Calculated properties

chalcopyrite MgSnSb2 by r2SCAN => V/N 34.8 Å³ per atom
CsKMgBr2Cl2 (Pmc2_1) by r2SCAN => V/N 31.6 Å³ per atom
Y2ScRu2 (C2/c) by PBEsol => V/N 21.0 Å³ per atom
Ti4CN3 (R-3m) by r2SCAN => V/N 9.6 Å³ per atom
TiCo4BeGa2 (P4/mmm) by r2SCAN => V/N 11.3 Å³ per atom
lithium ozonide (LiO3) (Imm2) by r2SCAN => V/N 9.8 Å³ per atom [lab value: volume 9.78 Å³/atom (diffraction)]
Na2InIrS4 (P2/m) by r2SCAN => V/N 19.4 Å³ per atom
CeHf7O16 (P1) by r2SCAN => V/N 11.5 Å³ per atom
Cd2Sn5O9Te2 (P1) by r2SCAN+rVV10 => V/N 18.2 Å³ per atom
V4NiB4 (Immm) by PBEsol => V/N 9.1 Å³ per atom
MnPdPt2O6 (R3) by r2SCAN+U => V/N 11.7 Å³ per atom
BiTaO4 (P-1) by r2SCAN+rVV10 => V/N 13.4 Å³ per atom [lab value: BiTaO4 (Pnna): volume 13.72 Å³/atom (diffraction)]